Computed values

formula & symmetry & system & functional & remark & electron affinity (EA) [eV] & measured \\
\hline
Al5P3As2(1 0 0) surface & Imm2 & 7.9 Å slab & RPBE & - & 4.2 & - \\
Mo2SSe3 & Cm & sheet, 3 layers & HSE06@PBE & doubtful & 3.4 & - \\
LaAsO3 & P21/m & (001) surface, 12.1 Å film & BLYP & - & 1.9 & - \\
HfSnO4(0 1 0) surface & Cmmm & 10.3 Å slab & GGA-PBE & - & 5.7 & - \\
GeSiO4(1 0 0) surface & P-421m & 4.3 Å slab & PBE0@PBE & - & 4.6 & - \\
w-BN & P63mc & (11-20) surface, 7.7 Å film & HSE06@PBE & - & 2.0 & BN (cubic, F-43m): electron affinity = -0.3 eV \\
TiCrO4(1 0 0) surface & Pmn21 & 4.4 Å slab & r2SCAN meta-GGA & - & 5.1 & - \\
ScZnInO4(11-20) surface & R3m & 8.6 Å slab & GGA-PBE & - & 3.7 & - \\
InBiSb4Se6Te3 & - & free-standing 2D crystal & r2SCAN meta-GGA & doubtful & 4.7 & - \\
gamma-indium monoselenide & - & free-standing 2D crystal, 3 layers thick & PBE+D3(BJ) & - & 4.7 & InSe (layered, R3m): electron affinity = 4.45 eV (few layers) \\
CeO2 & I41/amd & (100) surface, 6.4 Å film & revPBE+D3(BJ) & - & 3.5 & CeO2 (Fm-3m): electron affinity = 4 eV (from conduction band minimum versus vacuum) \\
MoSeTe & Pnma & free-standing 2D crystal, 2 layers thick & r²SCAN+D3(BJ) & - & 3.9 & - \\
InAlPAs(11-20) surface & P3m1 & 4.1 Å slab & GGA-PBEsol & - & 3.8 & - \\
Li2PtF6 & P42/mnm & (001) surface, 4.6 Å film & DFT-LDA & - & 4.4 & - \\
Y2CSe(11-20) surface & R-3m & 7.4 Å slab & GGA-PBE & - & 2.5 & - \\
Janus SnSSe & P3m1 & sheet, 3 layers & rev-vdW-DF2 & doubtful & 6.0 & - \\
In5P3Sb2 & Imm2 & (100) surface, 4.3 Å film & GGA-PBEsol & - & 3.7 & - \\
Si2GeSn(11-20) surface & R3m & H-capped slab of thickness 6.1 Å & GGA-PBE & - & 3.3 & - \\
GaAl2P2As & Imm2 & (010) surface, 3.9 Å film & r2SCAN meta-GGA & - & 3.5 & - \\
Cs2Se3(1 0 0) surface & Cmc21 & 12.2 Å slab & GGA-PBE & - & 3.5 & - \\
GaAlNAs(11-20) surface & P3m1 & 7.2 Å slab & GGA-PBEsol & - & 4.6 & - \\
2H-tin disulfide & P-3m1 & free-standing 2D crystal, 5 layers thick & DFT-LDA & - & 5.5 & SnS2 (P-3m1): electron affinity = 4.24 eV \\
SnGeO4 & P-421m & (100) surface, 4.6 Å film & GGA-PBE & - & 5.7 & - \\
CdZn2S3(1 0 0) surface & I-4m2 & 3.9 Å slab & PBE+U & - & 3.6 & - \\
tin(0001) surface & P63/mmc & H-capped slab of thickness 7.7 Å & GGA-PBE & - & 4.6 & - \\
Cd3SSe2 & Cmc21 & (110) surface, 4.2 Å film & LAK & - & 3.7 & - \\
Ga2Al3PSb4(11-20) surface & R3m & 8.5 Å slab & HSE06 hybrid DFT & - & 3.9 & - \\
InGaAsSb(0 1 0) surface & Pmm2 & 11.0 Å slab & DFT-LDA & - & 4.5 & - \\
MgZnSe2(11-20) surface & P3m1 & 6.2 Å slab & GGA-PBE & - & 3.5 & - \\
wurtzite tin carbide(11-20) surface & P63mc & H-capped slab of thickness 8.9 Å & HSE06@PBE & - & 2.1 & - \\
CaC2-I & I4/mmm & (110) surface, 8.1 Å film & HSE06@PBE & - & 2.9 & - \\
silica(0 1 0) surface & Pna21 & 7.1 Å slab & HSE06@PBE & - & 3.9 & SiO2 (phase not stated): electron affinity = 0.9 eV \\